When matlockite-type SrFBr (P4/nmm) (-1% uniaxial strain along [110]) is calculated with DFT (PBE), the lattice constant a is 4.224 Å, the lattice constant c is 7.638 Å, the density is 4.545 g/cm³, the mean distance to the nearest neighbour is 2.767 Å, the shortest distance from F to its first shell of neighbours is 2.533 Å and the longest distance from F to its first shell of neighbours is 2.533 Å. In experiments on unstrained SrFBr (PbFCl type, P4/nmm), a = 4.218, c = 7.337 Å.
When the strontium zirconium nitride SrZrN2 (P4/nmm) (at 20 GPa) is calculated with r2SCAN meta-GGA, the lattice constant a is 3.896 Å, the lattice constant c is 7.857 Å, the density is 5.759 g/cm³, the mean distance to the nearest neighbour is 2.094 Å and the mean distance from the Zr site to its 5 nearest neighbours is 2.071 Å.
When C49-TiSi2 (+0.75% uniaxial strain along [010]) is calculated with DFT (PBEsol), the lattice constant a is 3.512 Å, the lattice constant b is 13.45 Å, the lattice constant c is 3.553 Å, the density is 4.118 g/cm³, the mean distance to the nearest neighbour is 2.485 Å and the shortest distance from Si to its first shell of neighbours is 2.393 Å. When TiSi2 (Cmcm) is measured, a = 3.55, b = 13.49, c = 3.55 Å (film, X-ray diffraction, on the paper's own axes). When unstrained TiSi2 (C49, Cmcm) is measured, the density is 3.9 g/cm³.
When B4N3As (Pmm2) (+0.5% biaxial strain in the (100) plane) is calculated with DFT (PBEsol), the lattice constant a is 2.738 Å, the lattice constant b is 5.661 Å, the lattice constant c is 3.914 Å, the density is 4.384 g/cm³, the mean distance to the nearest neighbour is 1.652 Å and the shortest distance from B to its first shell of neighbours is 1.570 Å.